First-principles data

According to r2SCAN+rVV10, thulium(III) phosphate [I4$_{1}$/amd, #141] has a modulus of rigidity of 77 GPa and a Young's modulus (Y) of 202 GPa. In the lab, it shows a Young's modulus of 162 GPa (polycrystal, 98% dense).